Computed values

formula; symmetry; method; shear modulus G [GPa]; modulus of elasticity [GPa]; observed
Sn2CuSb3; Cc, monoclinic; r2SCAN meta-GGA; 24; 62; -
hexagonal CdLiBO3; -; r2SCAN meta-GGA; 30; 81; -
NbHf3O; Pm-3m, cubic; r2SCAN meta-GGA; 82; 210; -
AlB2-type TaB2; P6/mmm, hexagonal; r2SCAN meta-GGA; 205; 507; shear modulus = 228 GPa (powder), Young's modulus = 550 GPa
Sc15In16ZrS48; P1; r2SCAN+rVV10; 19; 50; -
YMnAl; Imma; r2SCAN+rVV10; 53; 128; -
LiNbO3; Pnma; r2SCAN meta-GGA; 69; 161; LiNbO3 (R3c): shear modulus = 68 GPa, Young's modulus = 170 GPa
CdCu2GeTe2Se2; Fmm2, orthorhombic; r2SCAN+rVV10; 23; 61; -
KLiZnTe2; I-4m2; r2SCAN meta-GGA; 11; 29; -
Bi8Al15RhAs8; C2, monoclinic; r2SCAN+rVV10; 31; 79; -
La11In8Ga12ZrO48; F222; r2SCAN meta-GGA; 64; 168; -
In4Cs2O7; P-31m, trigonal; r2SCAN meta-GGA; 43; 113; -